Q: What does HSEsol give for FeF3 [Pm-3m]?
A: The magnetic moment per atom is 1.2 μ_B/atom.

Task: estimate the SevenNet-0 (machine-learned potential) result for monoclinic PdNiGe<sub>2</sub> [P2<sub>1</sub>/c] (+1.5% biaxial strain in the (001) plane).
Answer: strain energy E<sub>s</sub> 1.716 meV/atom and average in-plane stress (tensile positive) 1.219 GPa

Task: estimate the DFT-PBE result for tetragonal NaLaZr<sub>2</sub>O<sub>6</sub> [P4/mmm].
Answer: B<sub>0</sub> 157 GPa

Q: What does DFT (LDA) give for Al2NP [R3m] (+3% biaxial strain in the (0001) plane)?
A: The volume per atom is 15 Å³ per atom.

Task: estimate the PBE+D3(BJ) result for rhombohedral GaSbSeTe<sub>2</sub> [R3m].
Answer: formation energy per atom -0.2 eV atom⁻¹

Task: estimate the DFT-PBE result for a two-dimensional structure of ordered Sb<sub>2</sub>Se<sub>0.5</sub>Te<sub>2.5</sub> (+0.5% biaxial strain in its plane).
Answer: E<sub>vac</sub> − E<sub>VBM</sub> 5.0 eV

Task: estimate the DFT-PBEsol result for hexagonal LaAlSe<sub>3</sub> [P6<sub>3</sub>/mmc].
Answer: m<sub>e</sub>* 0.25 m_0

Q: What does rigid-ion Morse (force field) give for orthorhombic SnTi<sub>2</sub>O<sub>6</sub> [C222] (remark: without LO-TO splitting)?
A: The highest Γ-point phonon frequency is 947 cm^-1.

Task: estimate the MACE-MPA-0 (machine-learned potential) result for orthorhombic GeTaCSn [Pmm2] (remark: doubtful: it relaxed to a cell whose proportions differ from the given one's by over 8%).
Answer: volume per atom 20 Å³ per atom

Task: estimate the DFT (LDA) result for rhombohedral ordered In<sub>0.4</sub>Al<sub>0.6</sub>N [R3m] (+2% biaxial strain in the (0001) plane, other dimensions held).
Answer: hole eff. mass (directional harmonic avg.) 0.497 m_0

Task: estimate the WC result for tetragonal ordered Hf<sub>0.5</sub>Zr<sub>0.5</sub>O<sub>2</sub> [P-4m2].
Answer: calculated E<sub>g</sub> 4.2 eV

Task: estimate the DFT-PBEsol result for ScTaO4 [P-4m2].
Answer: calculated E<sub>g</sub> 2.5 eV

Task: estimate the DFT-r2SCAN result for orthorhombic ordered Hf<sub>0.25</sub>Zr<sub>0.5</sub>Ti<sub>0.25</sub>Si<sub>2</sub> [Amm2].
Answer: volume per atom 16 Å³ per atom

Q: What does DFT-PBE give for hexagonal molybdenum mononitride (MoN) [P6<sub>3</sub>/mmc] (on the lattice of NbN) (remark: without LO-TO splitting)?
A: The highest Γ-point phonon frequency is 509 cm^-1.

Q: What does DFT-PBEsol give for orthorhombic Ta<sub>2</sub>P<sub>3</sub> [Pnma]?
A: The calculated E<sub>g</sub> is 0.0 eV.

Q: What does PET-OMat-S (machine-learned potential) give for monoclinic Hf<sub>2</sub>ZrWC<sub>4</sub> [C2/m]?
A: The B<sub>0</sub> is 254 GPa.

Q: What does GW (G₀W₀@PBE) give for hexagonal boron nitride (started as P63/mmc)?
A: The calculated smallest direct gap is 5.146 eV.
As measured, BN (hexagonal (layered), P63/mmc) has a smallest direct gap of 6.42 eV (film, 300 K, photocurrent excitation spectroscopy).

Task: estimate the rev-vdW-DF2 result for trigonal HfSSe [P3m1].
Answer: isotropic shear modulus μ (Hill approximation) 25.44 GPa, Hill-averaged Young's modulus 61.86 GPa, elastic stiffness coefficient c<sub>11</sub> 130.7 GPa, elastic stiffness coefficient c<sub>12</sub> 25.73 GPa and elastic stiffness coefficient c<sub>13</sub> 8.65 GPa

Q: What does DFT-PBE give for orthorhombic ScBa<sub>2</sub>TaO<sub>6</sub> [Pmm2]?
A: The mass per unit volume is 6.891 g/cm³, the mean nearest-neighbour distance is 2.170 Å, the lattice constant a is 4.126 Å, the b-axis lattice constant is 8.378 Å, the unit-cell edge length c is 4.159 Å and the ⟨d<sub>NN</sub>⟩ (Ba site, 6-fold coordination) is 2.846 Å.

Task: estimate the DFT-PBEsol result for tetragonal MoSiC<sub>2</sub> [P-4m2] (remark: without LO-TO splitting).
Answer: highest Γ-point phonon frequency 703 cm^-1

Task: estimate the DFT-PBEsol result for a two-dimensional structure of MoNbS<sub>4</sub>.
Answer: DOS near E<sub>F</sub> (about ±0.2 eV) 0.489 states/eV per atom

Q: What does DFT-PBE give for tetragonal lead ferrotantalate (Pb<sub>2</sub>FeTaO<sub>6</sub>) [P4/mmm]?
A: The formation energy per atom is -1.8 eV atom⁻¹.

Task: estimate the DFT-PBEsol result for rutile HfO2 [P42/mnm] (+3.6% uniaxial strain along [100]).
Answer: wavenumber of the lowest-lying optical phonon at the Brillouin zone centre (negative if imaginary) 97.09 cm^-1 and ε<sub>∞</sub> (isotropic average) 4.724
As measured, unstrained HfO2 (phase not stated) has an electronic permittivity of 4 (refractive index squared).

Task: estimate the DFT-PBE result for a two-dimensional structure of LaOBiS<sub>2</sub> (+1.6% biaxial strain in its plane).
Answer: E<sub>vac</sub> − E<sub>VBM</sub> 5.4 eV